Task: estimate the DFT (r2SCAN) result for SrLaPt2 in P21/m.
Answer: bulk modulus 70 GPa

Task: estimate the DFT (r2SCAN) result for HfRhGa₂ in Cmcm.
Answer: volume 16.2 Å³ per atom

Task: estimate the DFT (r2SCAN) result for La₂NiIr₂ in Immm.
Answer: quadrupole coupling size (Ni) 5.82 MHz and highest NQR line (Ni) 3.01 MHz

Q: What does DFT (r2SCAN) give for La₄MgAgZn₂ in R3̄m (remark: metallic, and in good metals electrons carry most of the heat)?
A: The bulk over shear modulus is 2.42, the longitudinal sound speed is 3.43 km/s, the transverse sound speed is 1.77 km/s, the mean sound speed is 1.98 km/s, the Debye temperature is 194 K and the minimum lattice thermal conductivity is 0.42 W/(m K).

Task: estimate the DFT (r2SCAN) result for MgZn₁₁Al in C2/m.
Answer: plasma frequency 6.41 eV, rms Fermi velocity 9.71 ×10⁵ m/s, resistivity times mean free path 12.3 ×10⁻¹⁶ Ω m², lowest plasma frequency 6.02 eV, highest plasma frequency 7.12 eV and resistivity times mean free path along best axis 10.9 ×10⁻¹⁶ Ω m²

Task: estimate the DFT (r2SCAN) result for La₂Cu₄GaSi₃ in P4̄m2.
Answer: field gradient Vzz (La) 6.10 ×10²¹ V/m², field gradient's asymmetry (La) 0.47, quadrupole coupling size (La) 30.4 MHz, highest NQR line (La) 6.36 MHz, field gradient Vzz (Ga) -8.77 ×10²¹ V/m² and field gradient's asymmetry (Ga) 0.00

Task: estimate the DFT (r2SCAN) result for Y₂Cu₂B₂CN in P4mm.
Answer: absorption of a small sphere in water (400 to 700 nm) 27 μm²/μm³ and absorption of a small sphere in water (700 to 1350 nm) 7.3 μm²/μm³

Q: What does DFT (r2SCAN) give for SrCa₂YRh in P4/mmm?
A: The mean Bader basin volume (Sr) is 32.8 Å³, the mean Bader basin volume (Ca) is 19.5 Å³, the mean Bader basin volume (Y) is 42.3 Å³ and the mean Bader basin volume (Rh) is 61.6 Å³.

Task: estimate the DFT (r2SCAN) result for V₈Cr₂Co in C2/m.
Answer: width of hyperbolic range 0.00 eV and mean interband ε2 from 800 to 2500 nm 64

Q: What does DFT (r2SCAN) give for Cu5Al2 in Cccm?
A: The nearest neighbours (Cu–Cu) is 2.47 Å and the nearest neighbours (Cu–Al) is 2.51 Å.

Task: estimate the r2SCAN+rVV10 result for Cs₂MnAuS₄ in Amm2.
Answer: magnetic moment 0.00 μB per atom

Task: estimate the DFT (r2SCAN) result for Zr₂Cu₃Al in P6₃/mmc.
Answer: unscreened plasma energy of free electrons 3.74 eV, least unscreened plasma energy over polarisations 3.68 eV, lowest plasmon 15.93 eV, plasmonic quality −ε1/ε2 at 633 nm 0.29, sunlight absorbed by an opaque piece 38 % and daylight through a 10 nm film 24 %

Q: What does DFT (r2SCAN) give for BaCl2F8 in I-4?
A: The electron density of states mass is 8.2 m_e, the effective density of conduction states at 300 K is 5.9e+20 per cm³, the distance to the next conduction band is 0.00 eV, the hole mass is 30 m_e, the hole density of states mass is 20 m_e and the effective density of valence states at 300 K is 2.2e+21 per cm³.

Task: estimate the r2SCAN+rVV10 result for Rb₃Tl₃CaCl₈ in R3̄m.
Answer: distance to the next valence band 0.00 eV

Task: estimate the DFT (r2SCAN) result for Sc3Au2Al3 in P-62m.
Answer: unscreened plasma energy of free electrons 4.13 eV, least unscreened plasma energy over polarisations 3.01 eV, lowest plasmon 13.59 eV, plasmonic quality −ε1/ε2 at 633 nm 0.20, sunlight absorbed by an opaque piece 37 % and daylight through a 10 nm film 25 %

Task: estimate the r2SCAN+rVV10 result for GaCl2 in Pnna.
Answer: bulk over shear modulus 2.26, longitudinal sound speed 2.99 km/s, transverse sound speed 1.58 km/s, mean sound speed 1.76 km/s, Debye temperature 177 K and minimum lattice thermal conductivity 0.39 W/(m K)

Task: estimate the DFT (r2SCAN) result for Ca5Si3 in I4/mcm.
Answer: volume 26.9 Å³ per atom
In experiments on it, the volume is 27.13 Å³/atom (diffraction).

Q: What does DFT (r2SCAN) give for TlBiW2O8 in C2/c?
A: The volume is 13.9 Å³ per atom.

Task: estimate the r2SCAN+rVV10 result for KDy₂Cl₇ in P2₁/c (remark: 4f levels left out).
Answer: computed least direct gap 4.95 eV

Task: estimate the r2SCAN+U result for LaNiPoO₆ in C2.
Answer: electron mass (at 5° from [101]) 1.9 m_e, electron mass (along b) 6.8 m_e and electron mass (at 6° from [10−1]) 7.0 m_e

Q: What does hybrid DFT (HSE06) give for MnONH in R3m?
A: The computed least direct gap is 3.52 eV.

Q: What does DFT (r2SCAN) give for PdPt6Cu in P4/mmm?
A: The unscreened plasma energy of free electrons is 5.94 eV, the least unscreened plasma energy over polarisations is 5.42 eV, the plasmonic quality −ε1/ε2 at 633 nm is 0.99, the sunlight absorbed by an opaque piece is 21 %, the daylight through a 10 nm film is 19 % and the width of hyperbolic range is 0.00 eV.

Task: estimate the DFT (r2SCAN) result for Sc₂Pd₄GaAl in P4/mmm.
Answer: mean Bader basin volume (Sc) 9.9 Å³, mean Bader basin volume (Pd) 20.8 Å³, mean Bader basin volume (Ga) 14.9 Å³ and mean Bader basin volume (Al) 9.6 Å³

Q: What does r2SCAN+rVV10 give for La₃YO in Pm3̄m?
A: The bulk modulus is 55 GPa.